Calculated properties

| crystal | space group | system | experimental value | method | result |
|---|---|---|---|---|---|
| Si2HCl5 | P21/c | at a pressure of 1.5 GPa | - | HSE06+D3(BJ) | theoretical direct gap E_g,dir 5.930 eV; directionally averaged hole effective mass (harmonic mean) 2.310 m0 |
| Al2Ga2AgCu3Te8 | C2 | -0.8% (001) biaxial strain | - | PBEsol0 | theoretical direct gap E_g,dir 1.604 eV |
| C5H5N3O | P-1 | at a pressure of 2 GPa | - | r2SCAN+D3(BJ) | theoretical direct gap E_g,dir 2.490 eV |
| HgZn3Se4 | Pmm2 | - | - | DFT-HSE06 | theoretical direct gap E_g,dir 1.578 eV |
| InSeCl7 | P1 | at 2 GPa | - | HSE06+D3 | theoretical direct gap E_g,dir 4.231 eV |
| C14H4Br10 | P-1 | at a pressure of 3 GPa | - | HSE06+D3 | theoretical direct gap E_g,dir 3.623 eV; directionally averaged hole effective mass (harmonic mean) 1.969 m0 |
| InWN3 | Pmc21 | - | - | AK13 | theoretical direct gap E_g,dir 1.486 eV |
| TaLiO3 | Pnma | at a pressure of 12 GPa | TaLiO3 (R3c) at ambient pressure: smallest direct gap = 4.9 eV (298 K) | WC | theoretical direct gap E_g,dir 3.150 eV |
| rock-salt YN | Fm-3m | -0.5% biaxial strain in the (111) plane | unstrained YN (Fm-3m): smallest direct gap = 1.45 eV (powder, optical absorption edge) | DFT-HSE06 | theoretical direct gap E_g,dir 1.501 eV; E(ε) − E(0) 0.911 meV/atom; mean in-plane stress σ_∥ (positive = tensile) -2.023 GPa |
| Nb9AsO25 | P4/n | [110] axis strained by +3%, remaining dimensions unchanged | - | HSEsol | theoretical direct gap E_g,dir 3.743 eV |
| Pb4CdSe2Te3 | R3m | - | - | WC | theoretical direct gap E_g,dir 0.705 eV |
| In4ZnP4Se | R3m | +1.6% (0001) biaxial strain | - | DFT-r2SCAN | theoretical direct gap E_g,dir 0.918 eV |
| β-acetonitrile (C2H3N) | - | at a pressure of 2 GPa | - | HSE06+D3 | theoretical direct gap E_g,dir 8.073 eV; directionally averaged hole effective mass (harmonic mean) 1.546 m0 |
| CSi7 | I-42m | - | - | GLLB-SC | theoretical direct gap E_g,dir 0.797 eV |
| TiSnPtS6 | P3m1 | +1.6% biaxial strain in the (0001) plane | - | DFT-HSE06 | theoretical direct gap E_g,dir 1.037 eV |
| Sr2GeO4 | I4/mmm | - | - | DFT-HSE06 | theoretical direct gap E_g,dir 4.952 eV; median energy of optical transitions 11.35 eV |